Within HSE06+D3(BJ), C6H4BCl3N2Te (space group C2/m, #12) is found to have a volume of 14.6 Å^3/atom.
Within HISS, CS2 (space group P42/mnm, #136) (2 GPa) (remark: doubtful) is found to have a hole conductivity effective mass (directional harmonic mean) of 0.755 m₀.
Within DFT (PBEsol), GaBiTa2O8 (space group Cm, #8) is found to have a volume of 12.6 Å^3/atom.
In experiments on C13H6S12 (P-1), the volume is 15.35 Å³/atom (150 K, diffraction). Within rVV10, C13H6S12 (space group P-1, #2) is found to have a volume of 15.0 Å^3/atom.
Within DFT (PBEsol), V3Ag2 (space group I4/mmm, #139) (remark: without LO-TO splitting) is found to have a highest Γ-point phonon frequency of 308 cm⁻¹.
MnCr4Al (space group F-43m, #216) was studied in PET-OMat-S (machine-learned potential), where its compression modulus equals 182 GPa.
Within hybrid DFT (HSE06), LuGaB2O6 (space group R-3) (-1.5% biaxial strain in the (0001) plane) is found to have a theoretical band-gap energy of 6.90 eV.
Within hybrid DFT (HSE06), In2VAsO8 (space group I-4) is found to have an optical absorption threshold at 10 per micron of 4.562 eV, an optical reflectance for 589 nm light of 13.33 %, an index of refraction at 589 nm of 2.150, an extinction coefficient κ (λ = 589 nm) of 0.000, an index of refraction at 193 nm of 2.301 and an extinction coefficient κ (λ = 193 nm) of 0.704.